formula & symmetry & case & method & remark & result & expt. \\
\hline
AlGa$_{2}$N$_{2}$P & P6$_{3}$mc, no. 186 & Hg$_\text{Ga}$ defect (3-fold site), 25% Hg & MVS & - & density of states within about 0.4 eV of the Fermi level 0.168 states/eV per atom & - \\
RuTiK$_{2}$O$_{6}$ & Fm$\bar{3}$m, no. 225 & Va$_\text{Ti}$ (q = 0) defect, 40-atom cell & HSE12s & - & density of states within about 0.4 eV of the Fermi level 0.188 states/eV per atom & - \\
Cu2Sb-type MnAlGe & P4/nmm & Hg substituting for Al, 1 in 8 & DFT-LDA & - & density of states within about 0.4 eV of the Fermi level 0.584 states/eV per atom; spin polarisation near the Fermi level -25.90 %; net spin moment of the cell 15.88 μB; largest spin moment on one atom 2.060 μB & - \\
MoTa$_{2}$N$_{3}$ & P$\bar{6}$m2, no. 187 & P$_\text{N}$ defect (next to 6 Ta), 1 in 12 & vdW-DF-C09 & - & density of states within about 0.4 eV of the Fermi level 0.332 states/eV per atom & - \\
Al$_{5}$Mn$_{2}$V & I4/mmm, no. 139 & Va$_\text{V}$ (q = 0) defect, 32-atom cell & DFT (PBEsol) & - & density of states within about 0.4 eV of the Fermi level 0.495 states/eV per atom; spin polarisation near the Fermi level -21.19 %; net spin moment of the cell 17.16 μB; largest spin moment on one atom 2.252 μB & - \\
Pd2Te3 & C2/m & - & OFR2 & - & density of states within about 0.4 eV of the Fermi level 0.422 states/eV per atom & - \\
Rb2NbCl6 & Fm-3m & Bi substituting for Nb, 1 in 4 & DFT (r2SCAN) & doubtful: the average over energy may be far from the value at the Fermi level itself, and can even change the other way & density of states within about 0.4 eV of the Fermi level 0.627 states/eV per atom & - \\
monoclinic MoAl4 & Cm, no. 8 & Bi replacing Al (site 1 of 7), 8.33% Bi doping & r²SCAN+SOC & - & density of states within about 0.4 eV of the Fermi level 0.294 states/eV per atom & - \\
Ga$_{2}$IrHf$_{5}$ & Fmmm, no. 69 & Va$_\text{Ga}$ (q = 0) defect, 32-atom cell & SOGGA & - & density of states within about 0.4 eV of the Fermi level 1.018 states/eV per atom & - \\
Ta6W5Al & C2/m & neutral Ta vacancy (next to 1 Al, 6 Ta and 7 W), 24-atom cell & hybrid DFT (HSE06) & - & density of states within about 0.4 eV of the Fermi level 0.625 states/eV per atom & - \\
ScHfIrRh & F-43m & Ag substituting for Rh, 1 in 8 & SOGGA & - & density of states within about 0.4 eV of the Fermi level 0.620 states/eV per atom & - \\
AlAg$_{2}$Ba & P6$_{3}$/mmc, no. 194 & Pd$_\text{Ag}$ defect, 1 in 16 & DFT (PBEsol) & - & density of states within about 0.4 eV of the Fermi level 0.555 states/eV per atom & - \\
silver antimony ditelluride (AgSbTe$_{2}$) & P$\bar{3}$m1, no. 164 & Va$_\text{Ag}$ (q = 0) defect (site 1 of 2), 36-atom cell & DFT-LDA & - & density of states within about 0.4 eV of the Fermi level 0.514 states/eV per atom & - \\
BaAgAlGa2 & C2 & - & DFT (r2SCAN) & - & density of states within about 0.4 eV of the Fermi level 0.384 states/eV per atom & - \\
Sc$_{3}$Si$_{5}$ & P31m, no. 157 & Al$_\text{Si}$ defect (6-fold site), 1 in 15 & DFT (r2SCAN) & - & density of states within about 0.4 eV of the Fermi level 0.328 states/eV per atom & - \\
Pt$_{7}$Rh$_{2}$ & P$\bar{3}$1m, no. 162 & Va$_\text{Pt}$ (q = 0) defect (next to 10 Pt and 2 Rh), 27-atom cell & hybrid DFT (HSE06) & - & density of states within about 0.4 eV of the Fermi level 1.060 states/eV per atom & - \\
1T-NbS2 & P-3m1 & Si substituting for S, 2.78% Si & rVV10 & doubtful: the cells may differ in a second way, such as a distortion that only some of them made, so their differences needn't come from the stated change & density of states within about 0.4 eV of the Fermi level 0.509 states/eV per atom & - \\
FePt2Ni5 & Cmmm & neutral Pt-on-Fe antisite, 32-atom cell & DFT (PBEsol) & - & density of states within about 0.4 eV of the Fermi level 1.304 states/eV per atom; spin polarisation near the Fermi level -38.89 %; net spin moment of the cell 24 μB; largest spin moment on one atom 2.921 μB & - \\
Mn$_{2}$Ge & P6$_{3}$/mmc, no. 194 & - & WC & - & density of states within about 0.4 eV of the Fermi level 0.919 states/eV per atom; spin polarisation near the Fermi level -20.55 %; largest spin moment on one atom 2.589 μB & - \\
calcium subnitride (Ca$_{2}$N) & R$\bar{3}$m, no. 166 & O$_\text{i}$ (q = 0) defect, 36-atom cell & DFT (r2SCAN) & - & density of states within about 0.4 eV of the Fermi level 0.250 states/eV per atom & - \\
ZnCa$_{3}$ & Cmcm, no. 63 & Va$_\text{Ca}$ (q = 0) defect (6-fold site), 24-atom cell & WC & - & density of states within about 0.4 eV of the Fermi level 1.011 states/eV per atom & - \\
Sr2Zr2Sb2OF2 & I4/mmm & neutral F interstitial, 36-atom cell & hybrid DFT (HSE06) & - & density of states within about 0.4 eV of the Fermi level 0.222 states/eV per atom & - \\
Ga$_{2}$Mo$_{2}$C & P6$_{3}$/mmc, no. 194 & - & BEEF-vdW & - & density of states within about 0.4 eV of the Fermi level 0.438 states/eV per atom & - \\
L12 Fe3Ga & Pm-3m & - & DFT (PBEsol) & - & density of states within about 0.4 eV of the Fermi level 0.676 states/eV per atom; spin polarisation near the Fermi level -14.37 %; largest spin moment on one atom 2.345 μB & Fe3Ga (Fm-3m): ordered moment 2.5 μB (for Fe) \\
ordered Hf$_{0.5}$Zr$_{0.5}$Nb$_{2}$MoB$_{4}$ & P2/m, no. 10 & - & TASK & - & density of states within about 0.4 eV of the Fermi level 0.227 states/eV per atom & - \\
In$_{5}$AgLa & P4/mmm, no. 123 & In$_\text{i}$ (q = 0) defect, 28-atom cell & DFT (r2SCAN) & - & density of states within about 0.4 eV of the Fermi level 0.420 states/eV per atom & - \\
Al$_{3}$Cu$_{2}$ & P$\bar{3}$m1, no. 164 & Pb$_\text{Cu}$ defect, 1 in 12 & PBEsol+D3(BJ) & - & density of states within about 0.4 eV of the Fermi level 0.296 states/eV per atom & - \\
Mg3Ir3ZnGa2 & P-62m & - & DFT-LDA & - & density of states within about 0.4 eV of the Fermi level 0.297 states/eV per atom & - \\
BaMg2LaCo & P4/mmm & neutral Mg vacancy, 30-atom cell & WC & - & density of states within about 0.4 eV of the Fermi level 0.798 states/eV per atom & - \\
NbPd6Sb & P4/mmm & - & r²SCAN+SOC & - & density of states within about 0.4 eV of the Fermi level 0.569 states/eV per atom & - \\
Hf$_{8}$Si & I4/mmm, no. 139 & - & r²SCAN+SOC & - & density of states within about 0.4 eV of the Fermi level 0.950 states/eV per atom & - \\
Fe2Pt3Al & Cmmm & - & mBEEF & - & density of states within about 0.4 eV of the Fermi level 0.550 states/eV per atom; spin polarisation near the Fermi level -56.05 %; largest spin moment on one atom 3.239 μB & - \\